Crystal; Space group; Case; Method; Remark; Result; experiment
BiAlO2S; P4mm; -; r2SCAN+D3(BJ); -; ΔEf -1.88 eV per atom; -
MgCoGe; P4/nmm, tetragonal; (001) plane strained biaxially by +0.75%; DFT-r2SCAN; -; out-of-plane strain normal to (001) -0.606 %; -
SrInF5; P-1; -; PET-MAD-S 1.6 (machine-learned potential); -; lowest q = 0 optical phonon frequency ν_opt (minus sign if imaginary) -135.1 1/cm; -
BaGaAlSe4; P4/nbm, tetragonal; (001) plane strained biaxially by +1.5%; DFT-r2SCAN; -; mean atomic volume 30.0 Å³/atom; -
zinc metasilicate; Amm2, orthorhombic; -; vdW-DF-cx; doubtful; direction-averaged hole mass mh (harmonic mean) 1.721 m_e; -
TiAs; P63/mmc; -; DFT-r2SCAN; -; electrical resistivity at 300 K 36.9 μΩ-cm; -
LaCoIrGe2; I-4m2, tetragonal; -; DFT-r2SCAN; -; bulk elastic modulus 129 GPa; -
BiIn2SbTe6; Pm, monoclinic; (001) plane strained biaxially by -3%; r2SCAN+D3(BJ); -; "a-axis length 7.212 Å; lattice constant b 4.171 Å; c 10.80 Å; mass density 6.950 g/cm3; average nearest-neighbor distance 2.937 Å; minimum first-shell distance around In 2.844 Å"; -
YHfB4; P6/mmm, hexagonal; superlattice period 1 + 1; DFT-r2SCAN; -; ρ0λ along c 15.49 10⁻¹⁶ Ω m²; -
Li2Ba2ZrS5; C2/m, monoclinic; -; DFT-r2SCAN; -; direction-averaged hole mass mh (harmonic mean) 0.684 m_e; -
K4CuP2S8; P-1, triclinic; -; DFT-r2SCAN; without LO-TO splitting; highest Γ-point phonon frequency 589 1/cm; -
SrZn2O3; Immm, orthorhombic; -; DFT-HSE06; -; mean atomic volume 12.5 Å³/atom; -
BaSr2NiO4; C2/c, monoclinic; under 2.5 GPa; DFT-HSE06; -; "a-axis length 11.41 Å; lattice constant b 7.587 Å; c 6.690 Å; mass density 5.634 g/cm3; average nearest-neighbor distance 2.198 Å; minimum first-shell distance around Sr 2.562 Å"; -
MgZn3Ge2O8; R-3m, rhombohedral; -; DFT-r2SCAN; -; ΔEf -1.92 eV per atom; -
TiNbCN; Pmm2, orthorhombic; -; DFT-PBEsol; -; bulk elastic modulus 270 GPa; -
InAl5P6; P3m1, trigonal; -; PET-OMat-S (machine-learned potential); -; "lowest q = 0 optical phonon frequency ν_opt (minus sign if imaginary) 47.89 1/cm; average κL at 300 K 33.41 W/(m K); lattice thermal conductivity κ⊥ (normal to c) at 300 K 43.36 W/(m K); lattice thermal conductivity in the c direction at 300 K 13.52 W/(m K); mean phonon thermal conductivity κph at 300 K, excluding phonon-isotope scattering 33.45 W/(m K)"; -
KGaSnS4; I-4, tetragonal; (001) plane strained biaxially by -1.5%; DFT-PBEsol; -; "lowest q = 0 optical phonon frequency ν_opt (minus sign if imaginary) 64.46 1/cm; average ε∞ 4.912; mean long-wavelength refractive index 2.216; double refraction (ne − no) -0.039"; -
NbIrSi; F-43m, cubic; constrained to the NbIrGe lattice; DFT-PBEsol; without LO-TO splitting; highest Γ-point phonon frequency 268 1/cm; -
In4GaPAs4; R3m, rhombohedral; (0001) plane strained biaxially by +3%; PET-OMat-S (machine-learned potential); -; lowest q = 0 optical phonon frequency ν_opt (minus sign if imaginary) 34.86 1/cm; -
TaWS3Se; P3m1, trigonal; -; rVV10; -; lowest q = 0 optical phonon frequency ν_opt (minus sign if imaginary) 19.91 1/cm; -
RhSn2; Fm-3m, cubic; (001) plane strained biaxially by -1%; DFT-PBEsol; -; mean atomic volume 20.8 Å³/atom; unstrained RhSn2 (I4/mcm): volume 19.25 Å³/atom (diffraction)
YScCS; P-6m2, hexagonal; -; PET-OMAD-S (machine-learned potential); -; mean atomic volume 16.7 Å³/atom; -
BaHgAsH; P4/nmm, tetragonal; (001) plane strained biaxially by -1.5%; optB88-vdW; -; "DOS near EF (about ±0.2 eV) 0.108 states/eV per atom; E_strained − E_unstrained 1.258 meV per atom; average in-plane stress (σxx + σyy)/2 (tensile > 0) -0.745 GPa"; -
ordered SnS0.25Te0.75; R-3m, rhombohedral; -; r2SCAN0+SOC; -; mean atomic volume 29.9 Å³/atom; -